As measured, LaI3 (Cmcm) has a band gap of 3.3 eV. HSE06@PBE gives hexagonal lanthanum triiodide (LaI3) (P63/m) a computed band gap of 4.19 eV.